Simulation summary

- cubic Sr₂SiS₄ (space group Fd-3m): hybrid DFT (HSE06) calculated smallest direct gap 1.58 eV; vs lab value: Sr2SiS4 (monoclinic P21/m): band gap = 4.35 eV (powder, diffuse reflectance)
- triclinic NbVOF₅ (space group P1): r²SCAN+U calculated smallest direct gap 0.86 eV
- delta-V2O5 (space group C2/c): PBE+U calculated smallest direct gap 1.61 eV; vs lab value: V2O5 (Pmmn): smallest direct gap = 2.3 eV (powder, diffuse reflectance)
- HgVF4 (space group C2/m): r²SCAN+U calculated smallest direct gap 0.58 eV
- hexagonal KZnSb (space group P6₃/mmc): hybrid DFT (HSE06) calculated smallest direct gap 1.42 eV
- rhombohedral RbLuF₄ (space group R-3m): hybrid DFT (HSE06) calculated smallest direct gap 8.93 eV
- half-Heusler LiCdAs (space group F-43m): r²SCANh calculated smallest direct gap 0.88 eV, theoretical density 5.24 g/cc
- RbCo2O4 (space group I-4): hybrid DFT (HSE06) calculated smallest direct gap 2.82 eV, theoretical density 3.53 g/cc, decomposition energy (negative if stable) 99 meV per atom